Simulation summary

formula  symmetry  method  remark  ω_max(Γ) [cm-1]  lab value
SiS₂  P3₂21  r2SCAN+D3(BJ)-ATM  without LO-TO splitting  549  SiS2 (bulk chain structure of edge-sharing tetrahedra, Ibam): highest zone-centre phonon 630 cm⁻¹ (Raman)
LuAlNb₂O₈  Cm  MACE-MPA-0 (machine-learned potential)  without LO-TO splitting  871  -